First-principles data

crystal; symmetry; case; lab value; functional; result
hexagonal europium(III) oxide; -; -; -; the Hubbard-I limit (on PBEsol, with multiplets scaled to measurement); "valence-band-to-4f charge-transfer energy 3.4 eV; Ln valence from DFT+Hubbard-I 3"
CePt; Pm-3m, cubic; -; -; PBE; "maximum on-site magnetic moment 0.80 μB; magnetization 0.24 T; Fermi-level spin polarization magnitude 71 %; energy change from FM to the most stable non-FM ordering 19 meV per magnetic atom"
Li3(CN2)(N3); Cm, monoclinic; -; -; HSE06; theoretical minimum vertical gap between the valence and conduction bands 5.13 eV
Hf4Ag3; I4/mmm, tetragonal; -; -; r2SCAN; "shear modulus of elasticity 49 GPa; elastic modulus 131 GPa"
NaEuTiO4; Cmcm, orthorhombic; -; -; PBEsol; f → unoccupied band transition energy within Hubbard-I 7.9 eV
vacancy-ordered double perovskite cesium hexachloroplumbate(IV); -; -; -; PBE; theoretical minimum vertical gap between the valence and conduction bands 1.41 eV
ScV2Al4; I4/mmm; -; -; r2SCAN; bulk elastic modulus 126 GPa
PbCuFeS3; Cc; -; -; r2SCAN; "crystal density 5.29 g/cm3; energy above the convex hull of competing phases 80 meV per atom; atomisation energy per atom 3.88 eV per atom"
K6MgSi8; R-3c, rhombohedral; -; -; r2SCAN; formation energy from the elements -0.1 eV per atom
LaAgPb; P63mc, hexagonal; -; -; PBE; magnetic moment per atom 0.0 μ_B/atom
SrCaPb; Pnma, orthorhombic; -; -; mBJ; theoretical minimum direct gap minus fundamental gap with the modified Becke–Johnson potential 0.00 eV
Sn16ICl8F55; P4mm, tetragonal; -; -; HSE06; theoretical E_g 2.6 eV
CeCuAl; P-62m, hexagonal; -; -; PBE; formation energy from the elements -0.3 eV per atom
LaAuAl; Imm2, orthorhombic; -; -; r2SCAN; formation energy from the elements -0.8 eV per atom
Sc2Mo4Al3B6; R-3m; -; -; PBE; volume per atom 12 Å³/atom
Ru(CN)2; P-31m, trigonal; -; -; r2SCAN; "crystal density 3.91 g/cm3; energy above the convex hull of competing phases 448 meV per atom; atomisation energy per atom 5.78 eV per atom"
MnFe2IrO8; C2/m; -; -; r2SCAN; volume per atom 10 Å³/atom
Y2Te3; P42/nmc; -; -; r2SCAN; magnetic moment per atom 0.0 μ_B/atom
Ba4Fe3HfO12; Im-3; -; -; r2SCAN; magnetic moment per atom 0.6 μ_B/atom
LuNi2Bi; Fm-3m, cubic; -; -; r2SCAN; "crystal density 12.26 g/cm3; atomisation energy per atom 4.22 eV per atom; electronic DOS g(E_F) 0.43 per eV per atom"
Sr2NiTeO6; P-1, triclinic; -; -; r2SCAN; magnetic moment per atom 0.0 μ_B/atom
AlCrO3; R-3, rhombohedral; double counting: following, kelvin: 300; -; PBEsol+DMFT at 300 K; magnetic-ion character at the poorer band edge in DMFT, set to 0 if gapless or if a wide band determines the gap 84 %
EuIr4In2Ge4; I-42m, tetragonal; -; -; r2SCAN; formation energy from the elements -0.6 eV per atom
Na3Sr9P7; P-6, hexagonal; -; -; HSE06; theoretical minimum vertical gap between the valence and conduction bands 1.77 eV
orthorhombic perovskite CaVO3; -; -; density = 4.291 g/cm³ (perovskite type, X-ray cell volume); r2SCAN; "crystal density 4.33 g/cm3; energy above the convex hull of competing phases -16 meV per atom; atomisation energy per atom 6.08 eV per atom; electronic DOS g(E_F) 0.31 per eV per atom"
Fe4BeP; P-3m1, trigonal; -; -; r2SCAN; theoretical E_g 0.0 eV
Li4CrN3; C2/m; -; -; r2SCAN; magnetic moment per atom 0.0 μ_B/atom
Ge2H3I2Cl; P1; -; -; HSE06; theoretical E_g 3.0 eV
K2BaW2O8; R-3m, rhombohedral; -; -; HSE06; theoretical E_g 6.5 eV
Y4Os3Ga5; P-1, triclinic; -; -; r2SCAN; formation energy from the elements -0.5 eV per atom
NaZnAs; P4/nmm, tetragonal; -; -; HSEsol; "theoretical minimum vertical gap between the valence and conduction bands 1.18 eV; crystal density 4.54 g/cm3; energy above the convex hull of competing phases -108 meV per atom"
KCoCl4; I41/a, tetragonal; -; -; r2SCAN+U; magnetic moment per atom 0.0 μ_B/atom